Formula; Symmetry; System; Method; Remark; Result; measured
K2HgSnSe4; I-42m, #121; -; r2SCAN; -; bulk modulus K 23 GPa; -
VFeCoGa; F-43m, #216; -; r2SCAN; doubtful; "a 5.705 Å; density ρ 8.422 g/cm³; average nearest-neighbor distance ⟨dNN⟩ 2.470 Å"; a = 5.806 Å (polycrystal, 295 K, powder XRD)
VNO5; P4/nmm, #129; -; r²SCAN+D3(BJ); -; effective mass of electrons 1.90 m_0; -
HfSn2SiO8; Pmmn; -; r²SCAN-L; -; hole eff. mass (directional harmonic avg.) 1.771 m_0; -
Ag3AuSb4Te4; P1, #1; ordered Cm structure; HSE12s; -; calculated bandgap 0.00 eV; -
MgHgGe2P4; I-4, #82; -; PBEsol; -; formation enthalpy -0.15 eV/atom; -
IrMo7; Fm-3m, #225; -; PBEsol; -; cell volume per atom 15.2 Å³/atom; -
In8AlGaAs10; Cm, #8; uniaxial strain ∥ [010]: +2%; HSE06; -; calculated bandgap 0.55 eV; -
PF3; Ama2; at 2 GPa; LDA; doubtful; hole eff. mass (directional harmonic avg.) 5.837 m_0; -
PbGe3C2; P3m1, #156; -; M06-SX; doubtful; density of electronic states g(E) within roughly 0.2 eV on either side of the Fermi level 0.091 states/eV per atom; -
CrCu5; Cmmm, #65; -; MACE-MPA-0 (machine-learned potential); -; bulk modulus K 125 GPa; -
NaBaHgBi; F-43m; -; PBEsol; -; "lowest zone-center optical phonon frequency (negative if imaginary) 45.02 cm⁻¹; ne − no 0.000"; -